First-principles data

At the r2SCAN level, TaMoW2 (#123) (remark: doubtful) shows an average Fermi velocity of 8.051 10⁵ m/s.

According to optB88-vdW, YGaN2 (P-4m2) has a stiffness matrix element C13 of 110.1 GPa, a stiffness matrix element C33 of 158.8 GPa, a stiffness matrix element C44 of 29.48 GPa, a Voigt-Reuss-Hill Poisson ratio ν_VRH of 0.381, a longitudinal sound speed in the polycrystalline material of 5.763 km/s and an aggregate shear-wave velocity VS of 2.530 km/s.

At the PBEsol level, TaRe2 (#164) shows a stiffness matrix element C13 of 222.5 GPa, a stiffness matrix element C33 of 498.7 GPa, a stiffness matrix element C44 of 143.1 GPa, an isotropically averaged Drude plasma energy of 8.174 eV, a Drude ħω_p (ab-plane component) of 8.394 eV and a c-axis unscreened plasma energy of 7.715 eV.

Experimentally, unstrained GaN (P63mc) has a volume of 11.52 Å³/atom (diffraction). According to GFN1-xTB (tight binding), wurtzite GaN (ε_biax = -0.75% in the (0001) plane) has a cell volume per atom of 12.8 Å³/atom.

According to revTPSS, InAl2P2As (#119) (ε_biax = -3% in the (001) plane) has an E_strain of 14.85 meV/atom and an average in-plane stress (σxx + σyy)/2 (tensile > 0) of -3.492 GPa.

At the LDA level, GeC (#166) shows a hole effective mass (harmonic mean over directions) of 0.312 m0.

According to r2SCAN, HfMoN (#156) has a θD from elastic constants of 457.1 K.

At the PBEsol level, B19 MoIr shows a θD from elastic constants of 465.4 K.

According to PBEsol, O3-NaScO2 (under 8 GPa) (remark: doubtful; without LO-TO splitting) has a highest Γ-point phonon frequency of 559 1/cm.

At the PBEsol level, NiAgIn2 (Fm-3m) (remark: without LO-TO splitting) shows a highest Γ-point phonon frequency of 142 1/cm.

Experimentally, unstrained AlH3 (R-3c) has an optical gap of 3.72 eV (powder, UV-vis diffuse reflectance absorption edge). At the PBE0 level, alpha-alane (AlH3) (ε_biax = +1% in the (10-10) plane) shows a computed minimum vertical band gap of 4.381 eV.

At the LDA level, ZrHfC2 (#123) shows an E_form of -0.99 eV per atom.

At the r2SCAN level, NbMo3 (#65) (remark: without LO-TO splitting) shows a highest Γ-point phonon frequency of 259 1/cm.

According to PBEsol, Nb4Si2CN (#164) (fixed Nb4Al2CN cell) has a mean nearest-neighbor separation of 2.349 angstrom and an average distance from the Si site to its 12 nearest neighbors of 2.923 angstrom.

Experiment gives unstrained Pt3In (Pm-3m) a volume of 15.86 Å³/atom (diffraction). According to vdW-DF-C09, L12 Pt3In (Pm-3m) (-1.5% biaxial strain in the (001) plane) has a cell volume per atom of 15.9 Å³/atom.

According to PBEsol, GeSi3 (P-4m2) has a lattice parameter a of 3.880 angstrom, a lattice parameter c of 5.485 angstrom, a crystal density of 3.155 g cm⁻³ and a mean nearest-neighbor separation of 2.368 angstrom.